With HSE06 (partly with r2SCAN force constants) + T-matrix and Boltzmann transport, we obtain for a W substitutional in diamond (carbon) (charge state +1, 1 unpaired electron, free-carrier scattering neglected, defect concentration 1 × 10²⁰ cm⁻³, T = 300 K, RTA) (remark: the same calculation in r2SCAN missed its lab check on dopants that give free carriers; leaves out scattering by the defect's spin or reorientation; rough, as its electronic state depends on the k-points; the force constants are rough) a frequency below which phonons contribute 50% of κL of 13 THz and a phonon mean free path at 50% cumulative thermal conductivity of 89 nm.
Calculations on an O atom (bonded to 1 In, 1 Ga and 1 Zn; 3.27 Å from the defect) at an O vacancy holding one H (charge -1; as H on metal; the missing O was bonded to 2 In and 2 Zn; nearest metals Zn at 2.0 Å, Zn at 2.1 Å, In at 2.1 Å, In at 2.3 Å and In at 3.7 Å) in a-In–Ga–Zn–O with cation ratio In:Ga:Zn = 5:1:6 with DFT (r2SCAN) (remark: such values missed their lab check; a learned potential made the glass; metals trap two of the electrons, and in HSE06 such forms are almost never as stable as charge +1; includes a lasting rearrangement of the glass) yield a ¹⁷O quadrupolar coupling constant C_Q of 5.27 MHz and an asymmetry parameter η of the electric field gradient tensor of 0.37.
Calculations on the band of the O-H stretch of hydrogen-bonded OH bonded to Si (the 3rd highest in wavenumber of 3 such; one mode per cell) at the reacting site before the step O-H* + SiMe3Cl → O-SiMe3* + HCl on amorphous SiO₂ with 4.1 OH/nm² (1.5 nm² surface cell) with rev-vdW-DF2 (remark: such values missed their lab check in r2SCAN+rVV10; one small patch, and a learned potential made the glass) yield a harmonic vibrational frequency of 3372 1/cm.
With a mean-field microkinetic model on rev-vdW-DF2 (worse than guessing on published processes), we obtain for thermal ALD of Ru on Ru(0001) from Ru(CH2CHCH2)2(cod), then O2, then NH3 (doses: 10 Pa for 2 s then 100 Pa for 10 s then 100 Pa for 10 s, with 5 s purges, cod: 1,5-cyclooctadiene) (remark: this model missed its lab check; the model has no sink for the precursor's carbon, so any that stays limits growth; rests on which adsorbates are assumed to crowd each other; the precursor may go on decomposing, so the real window may end far lower; the film may be impure; the window has gaps; near this end, may be a numerical spike; near this end, the cycles swing, perhaps falsely, and their mean is taken) an ALD window lower temperature limit, 50–400 °C scan of 225 °C.
With DFT (r2SCAN), we obtain for C substituting for O adjacent to an O vacancy in cubic scandium sesquioxide [Ia3̄, No. 206] (in the lowest-lying minimum on its diffusion path) (remark: a rival form or path lies close; not checked against measurements) a defect relaxation volume for q = 0 of -0.4 Å³.
With DFT (r2SCAN), we obtain for TiNi₂Cu [Pmmn, No. 59] (cell chosen so that a < b) an a of 4.190 Å, a unit-cell parameter b of 5.1359 Å and a lattice constant c of 4.3838 Å. In experiments on it, a = 5.067, b = 4.216, c = 4.495 Å (on the paper's own axes).
Calculations on O vacancy in amorphous In–Ga–Zn–O with a cation ratio In:Ga:Zn of 3:1:2 (structure 5, 168 atoms per cell) with hybrid DFT (HSE06) (remark: a learned potential made the glass; not checked against measurements; the highest saddle's energy is only estimated) yield a percolation barrier for migration, referenced to the deepest site, charge +2 of 1.06 eV.
Calculations on the gas-phase ion-pair formation e⁻ + W(CF3)Cl5 → WCl5⁻ + CF3⁺ + e⁻ with r2SCAN-D4//ωB97X-D3(BJ) (remark: not checked against measurements) yield a thermochemical threshold at 0 K of 7.00 eV.
Calculations on the reaction AlH3Cl* + WOCl3* → WHOCl3* + AlH2Cl* on W(110) with rev-vdW-DF2 (remark: this method puts whole depositions too far uphill) yield a ΔEr (each adsorbed species calculated separately) of 0.50 eV.
With LAK on r2SCAN geometries, we obtain for an O atom (bonded to 2 In and 1 Ga; 2.91 Å from the defect) at interstitial H (charge +1; as a hydroxyl; nearest metals In at 2.6 Å, In at 2.6 Å, Ga at 2.8 Å, Zn at 3.4 Å and In at 3.5 Å) in low-density amorphous InGaZnO₄ (4.75 g/cm³) (remark: such values missed their lab check; a learned potential made the glass) a ¹⁷O quadrupolar coupling constant C_Q of 4.59 MHz.
Calculations on the reaction Si-H* + HfCl4 → Si-Cl* + HfHCl3 on 2×1 reconstruction of the Si₀.₅Ge₀.₅ (100) surface terminated with one hydrogen per dimerized atom (surface cell area 1.22 nm²) with HSE06-D3(BJ)//r2SCAN+rVV10 (remark: not checked against measurements; one random arrangement of the alloy) yield a reaction energy with the products still adsorbed, referenced to the separated reactants of 0.25 eV, a ΔE_rxn (separated reactants → separated products) of 1.08 eV and a product desorption energy of 0.83 eV.
Calculations on P21/c Hf₀.₅Zr₀.₅O₂ with 6.25% of the cations replaced by Ti (εxx = εyy = +2% referred to the polar phase's (111) plane, this phase's own lowest-energy orientation, one SQS realization, Hf₁₅Zr₁₅Ti₂O₆₄) with r2SCAN+rVV10 yield a V per cation of 33.23 Å³ and a (σxx + σyy)/2 with z along the plane normal, tensile positive of -2.0 GPa.
Calculations on C₂H₂* → 2 CH* on Mo(111) with r2SCAN+rVV10//rev-vdW-DF2 (remark: the same calculation in rev-vdW-DF2 missed its lab check; the saddle has no imaginary mode on a rigid slab) yield an activation barrier relative to the adsorbed reactant of 1.08 eV and a transition-state energy referenced to the vapour-phase reactant of -2.70 eV.
With scalar-relativistic r2SCAN, we obtain for the Sc–Cu pair (neutral atoms, isolated) (lowest state identified, spin-unrestricted SCF) a ⟨S²⟩ value at R = 1.1 Å of 2.03, a ⟨S²⟩ value at R = 1.2 Å of 2.07, a ⟨S²⟩ value at R = 1.3 Å of 2.10, a ⟨S²⟩ value at R = 1.4 Å of 2.10, a ⟨S²⟩ value at R = 1.5 Å of 2.08 and a ⟨S²⟩ value at R = 1.6 Å of 2.06.
With DFT-PBEsol, we obtain for the Si-decorated Σ7(321)/[1̄11] STGB in fcc-Ir (boundary loaded with 1.21 solute atoms per nm²) (remark: the same calculation in r2SCAN missed its lab check) a minimum segregation energy over all sites, relative to the most stable bulk Ir site (negative if bound) of -0.96 eV.
Calculations on the reaction RuCpEt(CO)2 → Ru(C5H5)Et(CO)* + CO (RuCpEt(CO)2 = dicarbonyl(cyclopentadienyl)(ethyl)ruthenium) at a full inhibitor layer of acetylacetone (enol) (bound by Hacac + NH2* → C5H7O2* + NH3; 3.4 per nm²) on amorphous Si₃N₄ surface with 4.3 NH₂ nm⁻² and 4.3 NH nm⁻² (1.16 nm² slab cell, gas phase at 10 Pa) with transition-state theory on HSE06-D3(BJ)//r2SCAN+rVV10 (remark: not checked against measurements; a structure isn't fully relaxed; from a constrained structure, not a true saddle; its edge-sharing tetrahedra may be unusually reactive; one patch of a glass that a learned potential made; the slab has a lower form; with estimated vibrations) yield a log10 of the forward rate constant from the adsorbed state (s⁻¹) at 250 °C of -60.7.